DFT results

| Formula | Symmetry | System | observed | Method | Calculated VBM–CBM gap [eV] |
|---|---|---|---|---|---|
| F6KTa | #132 | - | - | evGW0@PBEsol | 11.84 |
| GaAl4Sb2N3 | C2 | - | - | HISS+SOC | 0.00 |
| Al3Cu2Ni | #65 | constrained to the PtCu2Al3 lattice | - | r²SCAN | 0.00 |
| As2S3 | #12 | constrained to the As2Se3 lattice | unstrained As2S3 (amorphous): optical gap = 2.28 eV (300 K, photon energy where absorption coefficient is 100 cm-1, optical absorption) | rev-vdW-DF2 | 0.62 |
| Cd2MgSTe3Zn | #38 | - | - | r²SCAN+rVV10 | 0.74 |
| NbIrPb | F-43m | - | - | HSE | 1.41 |
| Cd3O4Zn | #47 | - | Cd3O4Zn (alloy, Fm-3m): optical gap = 2.8 eV | HSE | 0.90 |
| MgHf3N | Pm-3m | - | - | HISS+SOC | 0.00 |
| AuCuLa2 | #166 | constrained to the La2PtAu lattice | - | r²SCAN | 0.00 |
| Br2CaN2Sr3 | #6 | - | - | GGA-PBEsol | 1.87 |
| HgMgSe2 | #122 | under uniaxial strain of +2% in the [001] direction, other dimensions fixed | - | HSE | 1.59 |
| Ba2CuO3 | Immm | +1.5% biaxial strain in the (001) plane, other dimensions held | - | GGA-PBEsol | 0.00 |